Measurements on undoped V2O5 (orthorhombic layered (Pmmn)) find an optical gap of 2.38 eV (optical reflectance). Calculations on a neutral He interstitial in V2O5 (Cc) (28-atom cell) with DFT-r2SCAN (remark: doubtful: the cells may differ in a second way, such as a distortion that only some of them made, so their differences needn't come from the stated change) yield a theoretical widest gap in the density of states around EF of 1.788 eV and a theoretical HOMO-LUMO gap of 1.788 eV.
Calculations on a gallium substitutional on magnesium (GaMg) in Mg6TiO8 (Fm-3m) (1 out of 24) with DFT-PBEsol yield a theoretical widest gap in the density of states around EF of 3.600 eV and a theoretical HOMO-LUMO gap of 0.000 eV.
With DFT (LDA), we obtain for TlGeI3 (Pnma) a theoretical widest gap in the density of states around EF of 1.810 eV and a theoretical HOMO-LUMO gap of 1.810 eV.
Calculations on an iodine substitutional on tellurium (ITe) in CuAlSTe (Cc) (1 out of 10) with DFT-PBEsol yield a theoretical widest gap in the density of states around EF of 1.225 eV and a theoretical HOMO-LUMO gap of 0.000 eV.